First-principles data

formula  symmetry  case  method  volume per atom [Å^3/atom]  measured
TaWN  P3m1  -  AM05  12.6  -
Al2PAs  P-4m2  +2% biaxial strain in the (001) plane  GFN1-xTB (tight binding)  21.8  -
RuNiAl₂  Fm3̄m, cubic  -  PET-OMAD-S (machine-learned potential)  12.4  -
Li₂CuP  P6₃/mmc, hexagonal  -  PET-OMAD-S (machine-learned potential)  13.1  volume = 13.67 Å³/atom (150 K, diffraction)
ordered Hf₀.₂₅Zr₀.₅Ti₀.₂₅N  I4̄m2, tetragonal  -  r2SCAN  11.4  -
Sc₂GaN₃  Immm, orthorhombic  -  PBEsol  10.6  -
ordered Ga₀.₅Al₀.₅As  R3̄m, rhombohedral  -  LDA  18.1  -
wurtzite ZnS  -  +0.8% equibiaxial strain in (0001)  Stillinger-Weber (force field)  19.9  unstrained ZnS (P63mc): volume = 19.81 Å³/atom (diffraction)
ringwoodite (Mg₂SiO₄)  -  2.5 GPa  revTPSS  9.4  Mg2SiO4 (Fd-3m) at ambient pressure: volume = 9.36 Å³/atom (diffraction)
w-InN  -  5 GPa  GFN1-xTB (tight binding)  16.5  InN (P63mc) at ambient pressure: volume = 15.39 Å³/atom (diffraction)
TaSiC₂  P3m1, trigonal  -  PET-OMAD-S (machine-learned potential)  12.2  -
rock-salt SrS  Fm3̄m, cubic  +3% equibiaxial strain in (111)  r2SCAN  28.7  unstrained SrS (Fm-3m): volume = 27.14 Å³/atom (diffraction)